Simulation summary

Within r2SCAN+rVV10, tetragonal BeZnSe2 [I-42d, #122] (temperature: 300) is found to have a lattice thermal conductivity along c at 300 K by the Boltzmann equation in r2SCAN of 18.16 W/(m K).
Within r2SCAN+rVV10, BeO [F-43m] (temperature: 300, grain: 2) is found to have a lattice thermal conductivity along c at 300 K by the Boltzmann equation in r2SCAN of 470.51 W/(m K). When BeO (wurtzite, P63mc) is measured, the thermal conductivity is 250 W/(m K) (ceramic).
Within r²SCAN, trigonal W3HfO8 [P3m1, #156] (temperature: 300) is found to have a lattice thermal conductivity along c at 300 K by the Boltzmann equation in r2SCAN of 11.72 W/(m K).
Within r²SCAN, Sc2S3 [C2/m] (temperature: 300) is found to have a lattice thermal conductivity along c at 300 K by the Boltzmann equation in r2SCAN of 4.51 W/(m K).
Within r2SCAN+rVV10, monoclinic HgS [C2/c, #15] (temperature: 300) is found to have a lattice thermal conductivity along c at 300 K by the Boltzmann equation in r2SCAN of 1.49 W/(m K).
Al2Si5C5N2 [R3m] (temperature: 300, grain: 20) was studied in r2SCAN+rVV10, where its lattice thermal conductivity along c at 300 K by the Boltzmann equation in r2SCAN equals 179.20 W/(m K).
Within r2SCAN+rVV10, monoclinic ThCe3SrBa2RaAs8 [C2/m, #12] (temperature: 300) is found to have a lattice thermal conductivity along c at 300 K by the Boltzmann equation in r2SCAN of 4.13 W/(m K).
cubic Sc2O3 [Ia-3] (temperature: 300) was studied in r²SCAN, where its lattice thermal conductivity along c at 300 K by the Boltzmann equation in r2SCAN equals 14.16 W/(m K). Experimentally, it has a thermal conductivity of 16.5 W/(m K) (bixbyite, 303 K, undoped).
Within r2SCAN+rVV10, olivine-type SnMg2Se4 (temperature: 300) is found to have a lattice thermal conductivity along c at 300 K by the Boltzmann equation in r2SCAN of 2.84 W/(m K).
Within r²SCAN, orthorhombic GeO2 [Pbca, #61] (temperature: 300) is found to have a lattice thermal conductivity along c at 300 K by the Boltzmann equation in r2SCAN of 22.59 W/(m K). Experimentally, GeO2 (P42/mnm) has a thermal conductivity of 52.9 W/(m K) (film, 1100 nm, along c, 300 K, time-domain thermoreflectance).
Within r2SCAN+rVV10, Cu3ZrTeI5 [P31] (temperature: 300) is found to have a lattice thermal conductivity along c at 300 K by the Boltzmann equation in r2SCAN of 0.81 W/(m K).
MgBe4Se5 [I-4] (temperature: 300) was studied in r²SCAN, where its lattice thermal conductivity along c at 300 K by the Boltzmann equation in r2SCAN equals 28.44 W/(m K).